{"formula": "HgZn2SeTe2", "sg": "No. 8", "case": "Al incorporated on the Hg sublattice (Al_Hg), +4.5% biaxial strain in the (10-10) plane (indexed on the ordered cell), 1 in 4", "xc": "GGA-PBEsol", "a-axis lattice constant [angstrom]": 7.140, "cell length b [angstrom]": 4.501, "c-axis length [angstrom]": 10.98, "avg. dopant–NN distance (4 neighbors) [angstrom]": 2.555, "relative variation of the volume per atom [%]": -0.601}
{"formula": "NbWSi4", "sg": "No. 65", "xc": "r²SCAN", "a-axis lattice constant [angstrom]": 4.585, "cell length b [angstrom]": 7.980, "c-axis length [angstrom]": 4.584}
{"formula": "TiPtSi", "sg": "No. 62", "measured": "a = 6.335, b = 3.801, c = 7.336 Å (powder XRD, on the paper's own axes)", "xc": "GGA-PBEsol", "a-axis lattice constant [angstrom]": 6.308, "cell length b [angstrom]": 3.784, "c-axis length [angstrom]": 7.339, "mass density [g/cc]": 10.28, "avg. NN distance r_NN [angstrom]": 2.466, "closest atom–atom distance [angstrom]": 2.386}
{"formula": "argutite (germania)", "case": "In incorporated on the Ge sublattice (In_Ge), 25% In doping", "xc": "GGA-PBEsol", "a-axis lattice constant [angstrom]": 4.557, "c-axis length [angstrom]": 2.998, "avg. dopant–NN distance (6 neighbors) [angstrom]": 2.082, "relative variation of the volume per atom [%]": 10.06}